DFT results

Crystal & Space group & System & Theory & Remark & Result & measured \\
\hline
vanadium nickel silicide (VNi$_{2}$Si$_{2}$) & #127 & - & LAK & - & DOS near E$_{F}$ (about ±0.2 eV) 0.559 states/eV per atom & - \\
Hf3TaN & Pm-3m & - & WC & - & DOS near E$_{F}$ (about ±0.2 eV) 0.571 states/eV per atom & - \\
barium nitride (BaN$_{2}$) & #15 & at the lattice parameters of RaN$_{2}$ & r2SCAN+SOC & - & DOS near E$_{F}$ (about ±0.2 eV) 0.511 states/eV per atom & - \\
Sc$_{6}$TaSbO$_{2}$ & #225 & at the lattice parameters of Sc$_{6}$TaNbO$_{2}$ & LDA & - & DOS near E$_{F}$ (about ±0.2 eV) 1.089 states/eV per atom & - \\
MgLaNi2P2 & P-3m1 & -1% biaxial strain in the (11-20) plane & LDA & - & DOS near E$_{F}$ (about ±0.2 eV) 0.450 states/eV per atom; energy relative to the unstrained structure 2.335 meV atom⁻¹; mean in-plane stress σ$_{∥}$ (positive = tensile) -2.517 GPa & - \\
Ag$_{3}$Ga intermetallic & #221 & - & r2SCAN & - & DOS near E$_{F}$ (about ±0.2 eV) 0.310 states/eV per atom; mean Fermi speed 11.61 10⁵ m/s & - \\
Hf$_{2}$V$_{3}$Ni intermetallic & #166 & - & vdW-DF2 & - & DOS near E$_{F}$ (about ±0.2 eV) 1.062 states/eV per atom & - \\
AlCo2Ni & P4/mmm & - & PBEsol & - & DOS near E$_{F}$ (about ±0.2 eV) 1.220 states/eV per atom; mean Fermi speed 1.838 10⁵ m/s; spin polarization near E$_{F}$ -73.18 %; max. atomic spin moment m$_{s}$ 1.333 μB & - \\
fcc Cu & - & ε = +2% along [001], all other strain components zero & r2SCAN & - & DOS near E$_{F}$ (about ±0.2 eV) 0.288 states/eV per atom; mean Fermi speed 11.35 10⁵ m/s; Drude plasma energy ħω_p averaged over directions 9.188 eV; intraband plasma frequency ω$_{p}$ (E ∥ ab) 9.186 eV; unscreened plasma frequency along c 9.192 eV; ρ × λ (directional average) 6.653 10⁻¹⁶ Ω m² & unstrained Cu (Fm-3m): plasma energy 8.8 eV (Drude fit to optical data), plasma energy 8.4 eV (300 K, infrared Drude fit), plasma energy 9.3 eV (optical constants) \\
Hf2Mo3Pt & R-3m & on the lattice of Hf2Ta3Pt & HSEsol & - & DOS near E$_{F}$ (about ±0.2 eV) 0.754 states/eV per atom & - \\
PdSb2 & Pnnm & - & r2SCAN+rVV10 & - & DOS near E$_{F}$ (about ±0.2 eV) 0.393 states/eV per atom & - \\
AuBiOSe & #67 & at the lattice parameters of AuBiOS & LDA & - & DOS near E$_{F}$ (about ±0.2 eV) 0.045 states/eV per atom & - \\
Hf$_{2}$PtPd intermetallic & #38 & - & r2SCAN+SOC & - & DOS near E$_{F}$ (about ±0.2 eV) 0.517 states/eV per atom; mean Fermi speed 3.723 10⁵ m/s & - \\
titanium nickel silicide (Ti$_{2}$NiSi) & #123 & - & r2SCAN & - & DOS near E$_{F}$ (about ±0.2 eV) 1.052 states/eV per atom; mean Fermi speed 2.810 10⁵ m/s & - \\
LuZnAl intermetallic & #74 & - & LDA & doubtful: the average over energy may be far from the value at the Fermi level itself, and can even change the other way & DOS near E$_{F}$ (about ±0.2 eV) 0.650 states/eV per atom & - \\
V$_{3}$Cr intermetallic & #71 & - & PBEsol & - & DOS near E$_{F}$ (about ±0.2 eV) 1.226 states/eV per atom; mean Fermi speed 3.376 10⁵ m/s & - \\